r2SCAN predicts that K2SrWO5 in Fmm2 has a cell volume per atom of 17.7 Å³ per atom. PBE gives monoclinic B1 S2 Tl1 in #9 a cell volume per atom of 23.4 Å³ per atom. In experiments on B1 S2 Tl1 (R-3m), the volume is 20.49 Å³/atom (diffraction).